Computed values

## cubic perovskite KMnF3
LAK results
bulk modulus: 73 GPa
expt.: bulk modulus 64.9 GPa (adiabatic)

## Co3O4 in Fd-3m
r2SCAN+D3 results
remark: D3 may have made this false
bulk modulus: 234 GPa
expt.: bulk modulus 190 GPa

## antifluorite Mg2Pb
vdW-DF-cx results
bulk modulus: 38 GPa
expt.: bulk modulus 38.6 GPa (Voigt average from measured stiffnesses)

## KAl3(SO4)2(OH)6 in R-3m
PBE0 results
bulk modulus: 56 GPa

## rock-salt VN in Fm-3m
BLYP results
bulk modulus: 257 GPa
expt.: VN (Fm-3m): bulk modulus 267.7 GPa (film, from elastic constants measured by line-focus acoustic microscopy)

## alpha-Ti in P63/mmc
DFT (LDA) results
bulk modulus: 127 GPa
expt.: bulk modulus 107.7 GPa (293 K)

## rutile TiO2
PBE+D3 results
bulk modulus: 220 GPa
expt.: bulk modulus 206 GPa (rutile)

## Ba2YCu3O7 in Pmmm
r2SCAN+D3 results
bulk modulus: 132 GPa
expt.: bulk modulus 106 GPa (powder, 0 K, ultrasonic pulse-echo)

## C in Fd-3m
PBE+D3 results
bulk modulus: 442 GPa
expt.: bulk modulus 443 GPa (diamond, 298 K)

## NaMnF3 in Pnma
DFT-PBE results
bulk modulus: 60 GPa

## Ge-I
PET-OMat, Reuss's bound at 300 K, on a structure that the potential relaxed and DFT didn't results
bulk modulus: 53 GPa
expt.: bulk modulus 77.8 GPa

## Ca2N in R-3m
rVV10 results
bulk modulus: 36 GPa
expt.: bulk modulus 48.9 GPa (powder, synchrotron XRD in a diamond anvil cell without pressure medium)

## NaCl-type SnTe
DFT-PBE results
bulk modulus: 41 GPa
expt.: bulk modulus 43.3 GPa (cubic, single crystal, 250 K, from single-crystal elastic constants)

## face-centered cubic Au
vdW-DF2 results
bulk modulus: 87 GPa
expt.: bulk modulus 167 GPa (fcc, commercial purity)

## LiYF4 in I41/a
DFT-PBE results
bulk modulus: 78 GPa
expt.: bulk modulus 81 GPa (Voigt average of ultrasonic elastic constants)

## cubic NiS2
r2SCAN+rVV10 results
bulk modulus: 98 GPa
expt.: bulk modulus 109 GPa (vaesite, linear P-V fit to 4 GPa, static compression)

## ZrB12 in Fm-3m
DFT-PBEsol results
bulk modulus: 241 GPa
expt.: bulk modulus 234 GPa (from elastic constants measured at low temperature)

## post-perovskite CaPtO3
DFT (r2SCAN) results
bulk modulus: 170 GPa

## FeGe(OH)6 in P1
PBEsol, Reuss's bound at 300 K, on the crystal relaxed again in that results
bulk modulus: 88 GPa
expt.: FeGe(OH)6 (tetragonal stottite, P42/n): bulk modulus 78.4 GPa (single crystal, 300 K, high-pressure single-crystal X-ray diffraction)

## Co3Al2Si3O12 in Ia-3d
DFT (r2SCAN) results
bulk modulus: 184 GPa

## TbVO4 in I41/amd
vdW-DF-cx results
bulk modulus: 138 GPa
expt.: bulk modulus 122 GPa (zircon, powder, 300 K, high-pressure synchrotron XRD)

## marcasite-type FeSe2 in Pnnm
vdW-DF-cx results
bulk modulus: 133 GPa
expt.: bulk modulus 114.1 GPa (marcasite-type orthorhombic, single crystal, 300 K, single-crystal X-ray microdiffraction in diamond anvil cell)

## zinc-blende CuCl in F-43m
r2SCAN+rVV10 results
bulk modulus: 61 GPa
expt.: bulk modulus 38.1 GPa (powder, high-pressure neutron diffraction)

## dolomite CaMg(CO3)2 in R-3
revPBE, Reuss's bound, as under hydrostatic pressure results
bulk modulus: 75 GPa
expt.: bulk modulus 94.9 GPa (dolomite, isotropic polycrystal average)

## 3R-CuCrO2
rVV10 results
bulk modulus: 153 GPa
expt.: bulk modulus 156 GPa (delafossite, rhombohedral, powder, high-pressure XRD)

## cubic BAs in F-43m
HSE06+D3 results
bulk modulus: 154 GPa
expt.: bulk modulus 148 GPa (cubic)

## L12 Zr3Al
r2SCAN0 results
bulk modulus: 106 GPa

## AlB2-type HfB2 in P6/mmm
r2SCAN, Reuss's bound at 300 K results
bulk modulus: 247 GPa
expt.: bulk modulus 210 GPa (298 K, derived from measured Young's and shear moduli; common value for TiB2, ZrB2 and HfB2)

## Ca3Cr2Si3O12 in Ia-3d
DFT (LDA) results
bulk modulus: 171 GPa
expt.: bulk modulus 162 GPa (uvarovite, powder, isothermal, static compression)

## rock-salt PbSe in Fm-3m
hybrid DFT (HSE06) results
bulk modulus: 51 GPa
expt.: bulk modulus 54 GPa (cubic, from elastic constants)

## strontianite (SrCO3)
PBE0 results
bulk modulus: 61 GPa
expt.: bulk modulus 59 GPa (strontianite (aragonite type), single crystal, 298 K, adiabatic, from single-crystal stiffnesses, Brillouin spectroscopy)

## NaCl-type LiI
r2SCAN+D3 results
bulk modulus: 23 GPa
expt.: bulk modulus 17 GPa (298 K)